We ran GW (G₀W₀@PBE) on HfSnO4 (Cmmm) (+1.6% biaxial strain in the (010) plane, other dimensions held) and found that its calculated band gap is 3.64 eV.
We ran PBE+D3(BJ) on PtS<sub>4</sub>Sn (P3m1, No. 156) (+1.6% (0001) biaxial strain) (remark: without LO-TO splitting) and found that its highest zone-center phonon frequency is 340 cm-1.
We ran PET-OMat-S (machine-learned potential) on Cd3Y2Al3 (P-6m2) and found that its formation energy is 0.05 eV/atom.
We ran SevenNet-0 (machine-learned potential) on IrNiRuSi<sub>6</sub> (I4mm, No. 107) and found that its elastic constant C44 is 22.29 GPa.
We ran r²SCAN on HgY (Pm-3m, No. 221) and found that its volume is 25.4 Å³/atom. Measurements on it find a volume of 24.96 Å³/atom (diffraction).
We ran GGA-PBE on CuIMgP (P4/mmm, No. 123) (with the lattice vectors of MgCuPBr) and found that its density of states within about 0.2 eV of the Fermi level is 0.552 states/eV per atom and its mean Fermi velocity is 4.582 10⁵ m/s.
We ran GGA-PBE on Ta2Mo (Fmmm) and found that its calculated band gap is 0.00 eV.
We ran rev-vdW-DF2 on ordered SnS<sub>0.75</sub>Te<sub>1.25</sub> (Pm, No. 6) (with the lattice vectors of W<sub>4</sub>S<sub>3</sub>Te<sub>5</sub>) and found that its calculated band gap is 0.00 eV.
When OsSbSe (P21/c) (+1.6% biaxial strain in the (001) plane) is calculated with CHGNet 0.3.0 (machine-learned potential), the volume is 20.6 Å³/atom.
When ordered Mg<sub>0.25</sub>Zn<sub>0.75</sub>O (P3m1, No. 156) is calculated with DFT-LDA, the hole mass (harmonic mean over directions) is 0.752 m_e.
When InScO3 (P3m1) (+2.4% biaxial strain in the (11-20) plane) is calculated with r²SCAN, the lattice constant a is 3.427 Å, the lattice constant c is 6.107 Å, the density is 5.687 g/cm³, the mean distance to the nearest neighbour is 2.124 Å, the shortest distance from O to its first shell of neighbours is 1.999 Å and the longest distance from O to its first shell of neighbours is 2.999 Å.
We ran r²SCAN on CdMg<sub>4</sub>O<sub>6</sub>Zn (Pm, No. 6) (+1% (001) biaxial strain) and found that its energy relative to the unstrained cell is 2.101 meV/atom and its mean in-plane stress, positive in tension is 3.369 GPa.
When ordered Sn<sub>0.5</sub>Ge<sub>0.5</sub> (Fmmm, No. 69) (under +2.25% shear between [010] and [100]) is calculated with PET-OMAD-S (machine-learned potential) (remark: without LO-TO splitting), the highest zone-center phonon frequency is 203 cm-1.
When ordered CsGeCl<sub>1.5</sub>I<sub>1.5</sub> (P-4m2, No. 115) is calculated with HSE06@PBE, the calculated band gap is 1.40 eV.
When Zn3S2Se (P3m1) (+1.2% biaxial strain in the (11-20) plane) is calculated with GGA-PBE, the lowest optical phonon at the zone centre (negative if imaginary) is 54.35 cm⁻¹.
We ran PBE+U on ordered Sr<sub>0.5</sub>Ca<sub>0.5</sub>SnO<sub>3</sub> (Imm2, No. 44) (remark: without LO-TO splitting) and found that its highest zone-center phonon frequency is 673 cm-1.